With r2SCAN, we obtain for cubic CrMnRhZn (F-43m) a shear modulus of 61.3 GPa, a Young's modulus of 160 GPa, a Poisson ratio of 0.31, a density of 8.24 g/cm³, a hydrostatic bulk modulus of 139 GPa and a universal anisotropy index of 2.5. Calculations on rhombohedral Ba4Se3 (R-3m) with r2SCAN+rVV10 yield a shear modulus of 9.8 GPa, a Young's modulus of 26.3 GPa, a Poisson ratio of 0.34, a density of 4.52 g/cm³, a hydrostatic bulk modulus of 27.6 GPa and a universal anisotropy index of 1.1. Calculations on orthorhombic ScSbTe3 (Pnma) with r2SCAN+rVV10 yield a shear modulus of 14.6 GPa, a Young's modulus of 37.2 GPa, a Poisson ratio of 0.27, a density of 5.62 g/cm³, a hydrostatic bulk modulus of 26.6 GPa and a universal anisotropy index of 0.98. Calculations on Hg5Re2O10 (P21/c) with r2SCAN+rVV10 yield a shear modulus of 13.5 GPa, a Young's modulus of 36.6 GPa, a Poisson ratio of 0.36, a density of 8.77 g/cm³, a hydrostatic bulk modulus of 37.8 GPa and a universal anisotropy index of 3.0. Calculations on monoclinic Hf2(PO4)2(SO4) (Cc) with r2SCAN yield a shear modulus of 35.4 GPa, a Young's modulus of 92.3 GPa, a Poisson ratio of 0.30, a density of 4.15 g/cm³, a hydrostatic bulk modulus of 62.8 GPa and a universal anisotropy index of 2.4. Calculations on hexagonal PbTe (P63/mmc) with r2SCAN+rVV10 yield a shear modulus of 18.5 GPa, a Young's modulus of 48.4 GPa, a Poisson ratio of 0.31, a density of 8.08 g/cm³, a hydrostatic bulk modulus of 41.8 GPa and a universal anisotropy index of 1.0. When PbTe (Fm-3m) is measured, the shear modulus is 23.1 GPa and the Poisson's ratio is 0.256 (isotropic average of measured elastic constants). When PbTe (altaite, Fm-3m) is measured, the density is 8.16 g/cm³ (293 K). When PbTe (cubic, Fm-3m) is measured, the Young's modulus is 56 GPa (polycrystal, 293 K, isotropic average from single-crystal data). When PbTe (rock-salt, Fm-3m) is measured, the bulk modulus is 41 GPa. Calculations on monoclinic Zr2Se3S3 (Pm) with r2SCAN+rVV10 yield a shear modulus of 21.2 GPa, a Young's modulus of 53.4 GPa, a Poisson ratio of 0.26, a density of 4.67 g/cm³, a hydrostatic bulk modulus of 33.1 GPa and a universal anisotropy index of 3.1. Calculations on tetragonal ThPt2 (I4/mmm) with r2SCAN yield a shear modulus of 66.5 GPa, a Young's modulus of 175 GPa, a Poisson ratio of 0.32, a density of 16.4 g/cm³, a hydrostatic bulk modulus of 159 GPa and a universal anisotropy index of 0.03. With r2SCAN, we obtain for hexagonal Zr10Al3Sb3 (P-62m) a shear modulus of 63.7 GPa, a Young's modulus of 161 GPa, a Poisson ratio of 0.26, a density of 6.50 g/cm³, a hydrostatic bulk modulus of 113 GPa and a universal anisotropy index of 0.16. With r2SCAN+rVV10, we obtain for rock salt LaS (Fm-3m) a shear modulus of 42.3 GPa, a Young's modulus of 109 GPa, a Poisson ratio of 0.29, a density of 5.63 g/cm³, a hydrostatic bulk modulus of 87.8 GPa and a universal anisotropy index of 2.7. As measured, it has a density of 5.61 g/cm³ (x-ray) and a bulk modulus of 89 GPa (powder, synchrotron X-ray diffraction in a diamond anvil cell). With r2SCAN, we obtain for La8Co3 (R-3) a shear modulus of 6.3 GPa, a Young's modulus of 17.4 GPa, a Poisson ratio of 0.39, a density of 6.35 g/cm³, a hydrostatic bulk modulus of 24.7 GPa and a universal anisotropy index of 1.5. With r2SCAN, we obtain for triclinic Ba2Cu3F12 (P-1) a shear modulus of 29.0 GPa, a Young's modulus of 75.4 GPa, a Poisson ratio of 0.30, a density of 5.16 g/cm³, a hydrostatic bulk modulus of 61.7 GPa and a universal anisotropy index of 0.56. Calculations on orthorhombic V2WCr (Immm) with r2SCAN yield a shear modulus of 57.6 GPa, a Young's modulus of 160 GPa, a Poisson ratio of 0.39, a density of 10.5 g/cm³, a hydrostatic bulk modulus of 245 GPa and a universal anisotropy index of 1.6. With r2SCAN, we obtain for orthorhombic Y2PdCuAl4 (Amm2) a shear modulus of 58.7 GPa, a Young's modulus of 146 GPa, a Poisson ratio of 0.24, a density of 5.11 g/cm³, a hydrostatic bulk modulus of 91.7 GPa and a universal anisotropy index of 0.79. Calculations on Y3Zn2Al4 (C2/m) with r2SCAN yield a shear modulus of 62.3 GPa, a Young's modulus of 147 GPa, a Poisson ratio of 0.18, a density of 4.50 g/cm³, a hydrostatic bulk modulus of 74.7 GPa and a universal anisotropy index of 0.65. With r2SCAN, we obtain for monoclinic SrAlF5 (P21/c) a shear modulus of 35.6 GPa, a Young's modulus of 91.6 GPa, a Poisson ratio of 0.29, a density of 3.93 g/cm³, a hydrostatic bulk modulus of 70.5 GPa and a universal anisotropy index of 1.1.